{"formula": "tungsten diphosphide (010) surface", "sg": "Cmc21", "case": "5.6 Å thick", "xc": "MACE-MPA-0 (machine-learned potential)", "surface formation energy [J/m^2]": 1.1}
{"formula": "H2CdO2", "sg": "P-3m1", "case": "two-dimensional crystal, 4L", "xc": "PBEsol+D3(BJ)", "cleaving energy [J/m^2]": 1.0}
{"formula": "ZnCdHg2S4", "sg": "P-42m", "xc": "Stillinger-Weber (force field)", "shear modulus (VRH average) [GPa]": 27.58, "Hill-averaged Young's modulus [GPa]": 72.80, "maximum zone-centre phonon frequency ω_max of the modelled cell [cm⁻¹]": 412.1, "ΔE_mix vs. P-43m CdHg3S4 and P-43m Zn3CdS4 [meV per atom]": 10.63, "Poisson's ratio (Hill)": 0.320, "polycrystalline longitudinal sound velocity [km/s]": 4.099}
{"formula": "Al2VMn3B4", "sg": "Cm", "xc": "MACE-MPA-0 (machine-learned potential)", "shear modulus (VRH average) [GPa]": 141.7, "Hill-averaged Young's modulus [GPa]": 351.2, "maximum zone-centre phonon frequency ω_max of the modelled cell [cm⁻¹]": 778.9, "ΔE_mix vs. Cmmm Mn2AlB2 and Cmmm V2AlB2 [meV per atom]": 21.28, "Poisson's ratio (Hill)": 0.239, "polycrystalline longitudinal sound velocity [km/s]": 8.618}
{"formula": "CsTlSnCl6", "sg": "F-43m", "xc": "LDA", "compression modulus [GPa]": 31}
{"formula": "osbornite (titanium nitride)", "case": "(001) surface plane, 18.9 Å thick", "xc": "r2SCAN", "E_vac − EF [eV]": 2.8, "measured": "TiN (Fm-3m): work function = 4.7 eV"}
{"formula": "Al3NPAs", "sg": "P3m1", "case": "Se substituting for As (site 2 of 2), 1/8 substitution", "xc": "PBE", "remark": "doubtful: the moment doesn't fit the electron count, so bands are partly filled on this k-mesh", "calculated highest occupied to lowest unoccupied eigenvalue gap [eV]": 0.000}
{"formula": "SrKCO3F", "sg": "P-6m2", "xc": "PBEsol", "unit-cell parameter a [Å]": 5.230, "lattice constant c [Å]": 4.686, "measured": "a = 5.26, c = 4.696 Å"}
{"formula": "Mg2GeSiO6", "sg": "R3", "case": "neutral Mg-on-Si antisite defect, supercell size: 40 atoms", "xc": "PBE", "average nearest-neighbor outward relaxation at the defect site [Å]": 0.209, "maximum atomic displacement in the host lattice [Å]": 0.263}
{"formula": "MoSnZr2Te8", "sg": "P2/m", "xc": "rVV10", "remark": "not the ground state", "average distance d_avg from Mo to the 8 nearest atoms [Å]": 3.066, "average distance d_avg from Sn to the 8 nearest atoms [Å]": 3.234}
{"formula": "PtSnZr2S8", "sg": "C2/m", "xc": "LDA", "mh* (harmonic average over directions) [m_e]": 0.635}
{"formula": "1T-iridium ditelluride", "xc": "PBE+D3(BJ)", "unit-cell parameter a [Å]": 3.929, "lattice constant c [Å]": 5.263, "measured": "a = 3.93 Å (CdI2 type)"}
{"formula": "NbSiC2", "sg": "P3m1", "case": "Ga substituting for Si (site 2 of 4), 25% Ga", "xc": "PBEsol", "unit-cell parameter a [Å]": 3.236}
{"formula": "Co2BeO3", "sg": "Imm2", "case": "neutral O vacancy defect (next to 1 Be), supercell size: 30 atoms", "xc": "PBE", "maximum atomic displacement in the host lattice [Å]": 0.335}
{"formula": "BiNbLi2O6 (11-20) surface", "sg": "R-3", "case": "10.4 Å thick", "xc": "PBEsol", "surface formation energy [J/m^2]": 1.0}
{"formula": "ZnCd3Te4", "sg": "Cm", "xc": "SevenNet-l3i5+D3(BJ) (machine-learned potential)", "average volume per atom [Å^3/atom]": 33}